We ran r²SCAN on orthorhombic lutetium monosilicide (LuSi) [Cmcm] and found that its lattice constant a is 4.1351 Å, its lattice constant b is 10.2317 Å and its lattice constant c is 3.7484 Å. In the lab, LuSi (Cmcm) shows a = 4.15, c = 3.75 Å (on the paper's own axes).
When GaN:Mg,Zr (25 and 25 cat%, respectively), layered hexagonal structure with the layers fixed flat (fully relaxed Ga₂₄Mg₁₂Zr₁₂N₄₈ supercell, one special quasi-random structure) is calculated with r2SCAN+rVV10 (remark: not checked against measurements), the lattice constant a is 3.504 Å and the lattice constant c is 4.558 Å.
When YRh2Si2 [I4/mmm] is calculated with r²SCAN, the lattice constant a is 4.041 Å and the lattice constant c is 9.952 Å. Experimentally, it has a = 4.018, c = 9.897 Å (powder, X-ray diffraction).
When wurtzite-type AlN with boron substituted on 8.33% and lanthanum on 8.33% of the cation sites (fully relaxed Al₄₀B₄La₄N₄₈ supercell, one special quasi-random structure) is calculated with LDA (remark: not checked against measurements), the lattice constant a is 3.145 Å and the lattice constant c is 4.946 Å.
We ran r²SCAN on wurtzite AlN with Zn on 16.7% of the cation sites and Hf on 16.7% of the cation sites ((0001) film at -2% biaxial strain, one quasi-random Al32Zn8Hf8N48 cell) (remark: not checked against measurements) and found that its lattice constant a is 3.154 Å and its lattice constant c is 5.154 Å.
When TiO₂ in the rutile structure with Pb on 1 of the Ti sites and 1 O site left vacant in 16 formula units (minimum-energy configuration among those examined, no residual stress, sp. gr. Cm, rutile parent-cell axes (a ≤ b)) is calculated with PBEsol (remark: not checked against measurements; the rutile cell is partly reconstructed; the rutile cell can't hold a distortion that may lower it), the lattice constant a is 4.637 Å, the lattice constant b is 4.637 Å, the lattice constant c is 2.953 Å, the volume per formula unit is 31.74 Å³ and the largest deviation of a cell angle from 90° is 1.2 degrees.
When polar orthorhombic (Pca21) Hf0.5Zr0.5O2 with Si on 9.38% of the cation sites (stress-free, one quasi-random Zr15Hf14Si3O64 cell) is calculated with PBEsol (remark: not checked against measurements), the lattice constant a is 5.265 Å, the lattice constant b is 4.978 Å and the lattice constant c is 5.044 Å.
We ran r²SCAN on rock salt GaN with compensating vacancies on 2.08% of the cation sites and compensating vacancies on 2.08% of the N sites (stress-free, Ga47N47 cell) and found that its lattice constant a is 4.230 Å.